Computed values

Cd2ZnN2 [I4/mmm, No. 139] by PET-OMAD-S (machine-learned potential) → volume 14.4 Å³/atom
Co3Pt2Pd2 [I4/mmm, No. 139] by PET-OMat-S (machine-learned potential) → volume 13.6 Å³/atom
SrSnS3 [P63/mmc, No. 194] by GGA-PBE → volume 25.5 Å³/atom
HfGeTe4 [Cmc21, No. 36] by SevenNet-l3i5 (machine-learned potential) → volume 31.8 Å³/atom [lab value: volume = 29.03 Å³/atom (290 K, diffraction)]
WTiS4 [Imma, No. 74], P = 5 GPa by PET-MAD-S 1.6 (machine-learned potential) → volume 17.2 Å³/atom
ε-FeSi [P213] by GGA-PBEsol → volume 10.7 Å³/atom
water [Cmc21, No. 36] by PBE+D3(BJ) → volume 9.6 Å³/atom [lab value: volume = 10.72 Å³/atom (diffraction)]
DyFeCo4 [P-6m2] by GGA-PBEsol → volume 13.1 Å³/atom
NbCrB7C [Pm] by GGA-PBEsol → volume 7.9 Å³/atom
Ta2Nb4AsP5 [Cm], -0.5% uniaxial strain along [001] by PET-MAD-S 1.6 (machine-learned potential) → volume 16.1 Å³/atom
Ca2ZrSnO6 [Fm-3m, No. 225] by GGA-PBEsol → volume 13.4 Å³/atom
β-lead fluoride, ε_biax = -3% in the (111) plane by LAK → volume 17.3 Å³/atom [lab value: unstrained PbF2 (Fm-3m): volume = 17.46 Å³/atom (diffraction)]
Zr4C3N [R-3m, No. 166], ε_biax = +0.8% in the (10-10) plane by MACE-MPA-0 (machine-learned potential) → volume 13.1 Å³/atom
HfZr2Ni3Al3 [Amm2], +4.5% biaxial strain in the (001) plane by GGA-PBE → volume 16.7 Å³/atom
thallium fluoride [Pm-3m, No. 221] by GGA-PBEsol → volume 18.4 Å³/atom [lab value: TlF (Pma2): volume = 21.63 Å³/atom (diffraction)]
Ca2H3PO6 [P-62m, No. 189] by GGA-PBEsol → volume 10.2 Å³/atom
zirconium disilicide [Fddd, No. 70] by PET-OMAD-S (machine-learned potential) → volume 16.2 Å³/atom [lab value: ZrSi2 (Cmcm): volume = 16.71 Å³/atom (diffraction)]
ZrRuN2 [R-3m, No. 166] by GGA-PBE → volume 10.7 Å³/atom
anti-K2NiF4-type Ca4As2O, uniaxial [001] strain of +1% by MACE-MPA-0 (machine-learned potential) → volume 23.4 Å³/atom
B2 AlRu, uniaxial [111] strain of -3% by r²SCAN → volume 13.1 Å³/atom [lab value: unstrained AlRu (Pm-3m): volume = 13.39 Å³/atom (diffraction)]
hafnium oxide [C2/m, No. 12] by r²SCAN → volume 14.3 Å³/atom [lab value: HfO2 (P21/c): volume = 11.53 Å³/atom (diffraction)]
Ni4B3 [C2/c, No. 15], ε_biax = -2% in the (001) plane by GGA-PBE → volume 8.4 Å³/atom [lab value: unstrained Ni4B3 (C2/c): volume = 8.52 Å³/atom (diffraction)]
Fe3Co2Ni [P4/mmm, No. 123] by GGA-PBE → volume 11.5 Å³/atom
BaGeO2S [P4/mmm, No. 123] by PBE+D3 → volume 16.5 Å³/atom
rock-salt YSb [Fm-3m], at 4.5 GPa by MACE-MPA-0 (machine-learned potential) → volume 28.1 Å³/atom [lab value: YSb (Fm-3m) at ambient pressure: volume = 29.28 Å³/atom (diffraction)]
MgZn3O4 [Pmm2] by PET-OMat-S+D3(BJ) (machine-learned potential) → volume 12.1 Å³/atom
CaNiSi2O6 [C2/c, No. 15], uniaxial [001] strain of +1% by GGA-PBE → volume 11.4 Å³/atom [lab value: unstrained CaNiSi2O6 (C2/c): volume = 10.88 Å³/atom (diffraction)]
MgPbN2 [P3m1], at 12 GPa by GGA-PBEsol → volume 13.9 Å³/atom
KAgTe [P4/nmm], +1.5% uniaxial strain along [100] by GGA-PBE → volume 31.7 Å³/atom
Mo3Mn3Pt2 [P-6m2, No. 187] by PET-MAD-S 1.6 (machine-learned potential) → volume 13.8 Å³/atom
TaNb2CN2 [Immm, No. 71], uniaxial [010] strain of +1% by GGA-PBEsol → volume 10.8 Å³/atom
RbFeCl3 [P63/mmc, No. 194], ε_biax = -1% in the (0001) plane by GGA-PBEsol → volume 23.8 Å³/atom